Q: What does HSE06 give for BaC2 (space group C2/m) (remark: without LO-TO splitting)?
A: The highest optical phonon frequency at Γ is 1933 cm-1.
In the lab, BaC2 (I4/mmm) shows a highest zone-centre phonon of 1831 cm⁻¹ (powder, Raman).

Task: estimate the PBEsol result for rhombohedral SnTl2Se2O8 (space group R-3m) (remark: without LO-TO splitting).
Answer: highest optical phonon frequency at Γ 852 cm-1

Task: estimate the r2SCAN result for monoclinic ordered ZnS0.4Se0.2Te0.4 (space group Cm) (+1% equibiaxial strain in (001)) (remark: without LO-TO splitting).
Answer: highest optical phonon frequency at Γ 305 cm-1

Q: What does r2SCAN give for monoclinic GeSi2 (space group C2/m) (remark: without LO-TO splitting)?
A: The highest optical phonon frequency at Γ is 508 cm-1.

Q: What does SevenNet-0 (machine-learned potential) give for cubic NiGaAl (space group F-43m) (remark: without LO-TO splitting)?
A: The highest optical phonon frequency at Γ is 249 cm-1.

Task: estimate the PET-MAD-S 1.6 (machine-learned potential) result for hexagonal CdSnSSe (space group P-6m2) (same cell size and shape as CdPbSSe) (remark: without LO-TO splitting).
Answer: highest optical phonon frequency at Γ 218 cm-1

Q: What does MACE-MPA-0 (machine-learned potential) give for BaPbSe2 (space group P63/mmc) (on the lattice of BaCaSe2) (remark: without LO-TO splitting)?
A: The highest optical phonon frequency at Γ is 185 cm-1.

Q: What does PBEsol give for orthorhombic MgLiVO4 (space group Cmcm) (at 10 gigapascals) (remark: without LO-TO splitting)?
A: The highest optical phonon frequency at Γ is 940 cm-1.

Task: estimate the r2SCAN result for hexagonal Gd2O3 (space group P-3m1) (+3.38% shear strain between [1-100] and [0001]) (remark: without LO-TO splitting).
Answer: highest optical phonon frequency at Γ 483 cm-1
As measured, unstrained Gd2O3 (Ia-3) has a highest zone-centre phonon of 569 cm⁻¹ (powder, Raman).

Task: estimate the PBEsol result for rhombohedral Mg2InNbO6 (space group R3) (same cell size and shape as Mg2LaNbO6) (remark: without LO-TO splitting).
Answer: highest optical phonon frequency at Γ 701 cm-1

Task: estimate the r²SCAN+rVV10 result for rhombohedral manganese disulfide (MnS2) (space group R-3m) (+1.2% equibiaxial strain in (0001)) (remark: without LO-TO splitting).
Answer: highest optical phonon frequency at Γ 377 cm-1
In experiments on unstrained MnS2 (pyrite, Pa-3), the highest zone-centre phonon is 480 cm⁻¹ (powder, Raman scattering in diamond anvil cell).

Task: estimate the PBEsol result for orthorhombic ordered Sr0.5Ca0.5SnO3 (space group Imm2) (remark: without LO-TO splitting).
Answer: highest optical phonon frequency at Γ 723 cm-1

Task: estimate the SevenNet-l3i5 (machine-learned potential) result for CdY2PbO6 (space group R3) (on the lattice of CdBi2PbO6) (remark: without LO-TO splitting).
Answer: highest optical phonon frequency at Γ 502 cm-1

Task: estimate the r²SCAN+D3(BJ)-ATM result for orthorhombic ordered In0.25Al0.75As (space group Pmm2) (same cell size and shape as InAl3P4) (remark: without LO-TO splitting).
Answer: highest optical phonon frequency at Γ 428 cm-1

Q: What does PET-MAD-S 1.6 (machine-learned potential) give for cubic perovskite lead titanate (remark: without LO-TO splitting)?
A: The highest optical phonon frequency at Γ is 479 cm-1.
Experimentally, PbTiO3 (tetragonal, P4mm) has a highest zone-centre phonon of 794 cm⁻¹ (single crystal, A1(LO3) mode, Raman).

Task: estimate the r2SCAN result for monoclinic SrCa2PbTeSe3 (space group Pm) (remark: without LO-TO splitting).
Answer: highest optical phonon frequency at Γ 220 cm-1

Q: What does EAM (force field) give for rhombohedral Pt3Au2 (space group R-3m) (+1.5% shear, axes [11-20] and [0001]) (remark: without LO-TO splitting)?
A: The highest optical phonon frequency at Γ is 152 cm-1.

Task: estimate the HSE06 result for cubic TaNiGa (space group F-43m) (+1% equibiaxial strain in (001)) (remark: without LO-TO splitting).
Answer: highest optical phonon frequency at Γ 270 cm-1

Task: estimate the WC result for tetragonal ordered Hg0.5Cd0.5Se0.75Te0.25 (space group P-4m2) (remark: without LO-TO splitting).
Answer: highest optical phonon frequency at Γ 190 cm-1

Q: What does PBEsol give for rhombohedral Ba2Mg3In (space group R-3m) (remark: without LO-TO splitting)?
A: The highest optical phonon frequency at Γ is 228 cm-1.

Q: What does r²SCAN+D3(BJ) give for trigonal Hf2ZrSeTe5 (space group P3m1) (at 8 gigapascals) (remark: without LO-TO splitting)?
A: The highest optical phonon frequency at Γ is 259 cm-1.

Q: What does HSEsol give for monoclinic ordered Sr0.5Ca0.5S2 (space group P2/c) (remark: without LO-TO splitting)?
A: The highest optical phonon frequency at Γ is 494 cm-1.

Task: estimate the PET-OMAD-S+D3(BJ) (machine-learned potential) result for orthorhombic ZrSe5 (space group Cmcm) (remark: without LO-TO splitting).
Answer: highest optical phonon frequency at Γ 301 cm-1

Task: estimate the r2SCAN result for rhombohedral yttrium scandate (YScO3) (space group R3c) (remark: without LO-TO splitting).
Answer: highest optical phonon frequency at Γ 646 cm-1